According to r²SCAN+U fit to orders, Monte Carlo, tetragonal CsCo2F7 (#123) has a T_N (fit to magnetic configurations) of 391 K.
At the r²SCAN+U fit to orders, Monte Carlo level, tetragonal Ni4MnO5 (#87) shows a T_N (fit to magnetic configurations) of 316 K.
According to r²SCAN+U fit to orders, Monte Carlo, 4H-SrMnO3 has a T_N (fit to magnetic configurations) of 150 K. As measured, it has a Néel temperature of 278 K.
According to r²SCAN+U+rVV10 fit to orders, Monte Carlo, rhombohedral Rb3Fe4Cl12 (#148) has a T_N (fit to magnetic configurations) of 252 K.
At the r²SCAN+U fit to orders, Monte Carlo level, cubic perovskite TlNiF3 (#221) (transition: Néel) shows a T_N (fit to magnetic configurations) of 160 K.
At the r²SCAN fit to orders, Monte Carlo level, orthorhombic VO (#59) shows a T_N (fit to magnetic configurations) of 1226 K.
At the r²SCAN+rVV10 fit to orders, Monte Carlo level, beta-CsCoO2 (transition: Néel) shows a T_N (fit to magnetic configurations) of 458 K. As measured, CsCoO2 (Cmce) has a Néel temperature of 423.7 K (by muon-spin relaxation).
At the r²SCAN fit to orders, Monte Carlo level, orthorhombic MgMn5As4 (#41) (transition: Néel) shows a T_N (fit to magnetic configurations) of 559 K.
According to r²SCAN fit to orders, Monte Carlo, orthorhombic LaFeO3 (#62) (transition: Néel) has a T_N (fit to magnetic configurations) of 781 K. Measurements on it find a Néel temperature of 740 K (bulk).
At the r²SCAN+U fit to orders, Monte Carlo level, perovskite KVF3 (#221) (transition: Néel) shows a T_N (fit to magnetic configurations) of 102 K. Measurements on KVF3 (Pm-3m) find a Néel temperature of 120 K (perovskite).
According to r²SCAN+U fit to orders, Monte Carlo, rhombohedral FeSbO3 (#160) has a T_N (fit to magnetic configurations) of 470 K.
At the r²SCAN+U fit to orders, Monte Carlo level, orthorhombic KSrTiOsO6 (#70) (transition: Néel) shows a T_N (fit to magnetic configurations) of 188 K.